DFT results

- zinc telluride (ZnTe) (P6$_3$mc, hexagonal), (10$\bar{1}$0) surface plane, 8.7 Å slab: PBE+D4 IP 4.3 eV [experimental value: ZnTe (F-43m): ionisation energy = 5.79 eV]
- ordered GaSe$_{0.5}$S$_{0.5}$ (P$\bar{3}$m1, trigonal), two-dimensional crystal, 2 ML: PBE+D3(BJ) IP 5.6 eV
- Bi3SbTe4Se2, sheet: PBEsol IP 5.4 eV
- alpha-quartz germanium dioxide (P3$_2$21, trigonal), (0001) surface plane, 7.7 Å slab: rev-vdW-DF2 IP 8.4 eV
- ordered AlP$_{0.5}$As$_{0.5}$ (P3m1, trigonal), (11$\bar{2}$0) surface plane, 7.8 Å slab: PBE+D4 IP 5.7 eV
- ordered Sr$_{0.5}$Ca$_{0.5}$H$_2$ (Pmn2$_1$, orthorhombic), (100) surface plane, 7.5 Å slab: optB88-vdW IP 4.4 eV
- In$_5$GaP$_6$ (P31m, trigonal), (10$\bar{1}$0) surface plane, 18.7 Å slab: PW91 IP 5.2 eV
- ordered W$_{0.5}$Mo$_{0.5}$Se$_2$, two-dimensional crystal: LAK IP 5.3 eV
- low quartz (silica), (0001) surface plane, 5.5 Å slab: PBE+D4 IP 8.2 eV [experimental value: SiO2 (amorphous): ionisation energy = 9.4 eV]
- ScTaO4 (Cmmm), (100) surface, 13.3 Å film: PBE IP 6.7 eV
- HPbOBr (Pnma), (100) surface, 7.3 Å film: PBEsol IP 6.5 eV
- Bi$_3$SbTe$_6$, neutral Sb on the Bi site (site 2 of 3) in a sheet, 20-atom simulation cell: PBE IP 5.3 eV
- lonsdaleite (carbon) (P6$_3$/mmc, hexagonal), (0001) surface plane, film thickness: 6.2 Å, termination: H: r2SCAN+D3(BJ) IP 3.6 eV
- BiSbTe3, neutral Bi-on-Sb antisite in a sheet, 20-atom cell: PBEsol IP 5.2 eV
- germanium selenide (GeSe), two-dimensional crystal: HSE06 IP 4.8 eV
- PZT 50/50 (Pb$_2$ZrTiO$_6$) (Amm2, orthorhombic), (010) surface plane, 8.0 Å slab: r²SCAN IP 5.6 eV
- ScYO$_3$ (C2/m, monoclinic), (100) surface plane, 11.6 Å slab: PBEsol IP 6.0 eV
- wurtzite cadmium telluride, (11$\bar{2}$0) surface plane, 4.7 Å slab: HSE06@PBE IP 6.0 eV [experimental value: CdTe (F-43m): ionisation energy = 5.9 eV (photoemission threshold)]
- zinc-blende indium arsenide, (110) surface plane, 17.2 Å slab: LAK IP 5.2 eV [experimental value: ionisation energy = 5.42 eV ((110) face)]
- Mg$_3$SSe$_2$ (I$\bar{4}$m2, tetragonal), (100) surface plane, 6.2 Å slab: r²SCAN IP 6.1 eV
- Cd5SSe4 (R3m), (11-20) surface, 8.7 Å film: PBE IP 5.8 eV
- tantalum pentoxide (Ta$_2$O$_5$) (C2/m, monoclinic), (001) surface plane, 6.9 Å slab: HSE06@PBE IP 7.6 eV
- ZrPtSe$_2$Te$_2$ (Pm, monoclinic), two-dimensional crystal, 1L: PBE+D3(BJ) (remark: doubtful) IP 4.7 eV
- Hf$_2$TiS$_3$Se$_3$ (Cm, monoclinic), two-dimensional crystal, 2 ML: r2SCAN+D3(BJ) IP 6.0 eV